First-principles data

Li$_{2}$TaSbO$_{6}$ in R$\bar{3}$
functional: r2SCANh
calculated band gap: 4.8 eV

RaPdF4 in P42/mmc
functional: r2SCAN+rVV10
calculated density: 5.29 g/cm^3
ΔE vs. competing phases: 67 meV/atom
cohesive energy: 4.34 eV per atom

RuVO$_{4}$ in I4$_{1}$md
functional: r2SCAN+U
largest site-resolved magnetic moment: 0.97 Bohr magnetons
saturation magnetization: 0.20 T
abs((N_↑ − N_↓)/(N_↑ + N_↓)) at E$_{F}$: 46 %
energy gain of the FM state over the most stable alternative spin configuration: -43.6 meV per magnetic atom

europium iron arsenide in I4/mmm
functional: r2SCAN
volume per atom: 19 Å3/atom
lab value: volume 18.50 Å³/atom (diffraction)

Hf2ON2 in Pnma
functional: r2SCAN+rVV10
formation energy per atom: -2.4 eV per atom

L12 triiron aluminide, transition: Curie
functional: PBE force theorem, Monte Carlo
magnetic ordering temperature T$_{C}$ (force theorem): 1314 K
lab value: Fe3Al (DO3, Fm-3m): Curie temperature 750 K (ordered, approximate)

TiFeBe2Ge in I4/mmm, no spin
functional: r2SCAN
formation energy per atom: -0.1 eV per atom

CsCoO$_{2}$ in Fd$\bar{3}$m
functional: r2SCAN+rVV10
formation energy per atom: -1.4 eV per atom